## C4ScZr in P6/mmm
DFT (PBEsol) results
bulk modulus B_0: 266 GPa

## PbWO4 (lead tungsten oxide) in I4_1/amd
HSE06 hybrid DFT results
bulk modulus B_0: 66 GPa
observed: PbWO4 (I41/a): bulk modulus = 66 GPa (powder, equation of state fitted to measured pressure-volume data)

## Co5Pt6 in Immm
PET-OMat-S (machine-learned potential) results
bulk modulus B_0: 151 GPa

## AgBa2GaO4 in P4/mmm
HSE06 hybrid DFT results
bulk modulus B_0: 94 GPa

## UIn3 in Pm-3m
r2SCAN meta-GGA results
remark: not the ground state
bulk modulus B_0: 69 GPa

## Cr4Ni3Pd2Pt in P4mm
MACE-MPA-0 (machine-learned potential) results
remark: not the ground state
bulk modulus B_0: 159 GPa

## Cl3CsLi2 in P-4m2, on the lattice of CsLi2Br3
HSE06 hybrid DFT results
bulk modulus B_0: 9 GPa

## Cu6InSn in P-6m2
SevenNet-l3i5 (machine-learned potential) results
bulk modulus B_0: 110 GPa

## Cd4S2SeTe in P-4m2
r2SCAN meta-GGA results
bulk modulus B_0: 53 GPa

## NbAg2 in P6/mmm
BLYP results
bulk modulus B_0: 116 GPa

## Co4CuTa in F-43m
DFT (PBEsol) results
bulk modulus B_0: 243 GPa

## PbZrO3 in R-3
r2SCAN meta-GGA results
bulk modulus B_0: 38 GPa
observed: PbZrO3 (orthorhombic (I), Pbam): bulk modulus = 154 GPa (K0' fixed at 4, Birch-Murnaghan fit, X-ray diffraction)

## cubic zirconium trialuminide
DFT (PBEsol) results
bulk modulus B_0: 109 GPa

## MgGa2Te4 in Ama2
PET-OMat-S (machine-learned potential) results
bulk modulus B_0: 24 GPa

## WRh3 in I4/mmm
HSE06 hybrid DFT results
bulk modulus B_0: 325 GPa

## CrGaPt in P3m1
r2SCAN meta-GGA results
remark: doubtful: the cell is unstable against strain in DFT
bulk modulus B_0: 150 GPa

## BHfRh3 in Pm-3m
DFT (PBEsol) results
bulk modulus B_0: 248 GPa

## Cd2GeTe4 in I-42m
r2SCAN meta-GGA results
bulk modulus B_0: 25 GPa

## AuPd4 in I4/mmm
DFT (PBEsol) results
bulk modulus B_0: 198 GPa

## Ga2Al5As4Bi3 in R3m
DFT (PBEsol) results
bulk modulus B_0: 55 GPa

## Sc2Ir3Sn2 in R3m
MACE-MPA-0 (machine-learned potential) results
bulk modulus B_0: 144 GPa

## EuNiGa6 in P4/mmm
HSE06 hybrid DFT results
bulk modulus B_0: 74 GPa

## BiGeLiSe3 in P3m1
r2SCAN meta-GGA results
bulk modulus B_0: 39 GPa

## Ge2Hf2NiPt in R3m
MACE-MPA-0 (machine-learned potential) results
bulk modulus B_0: 160 GPa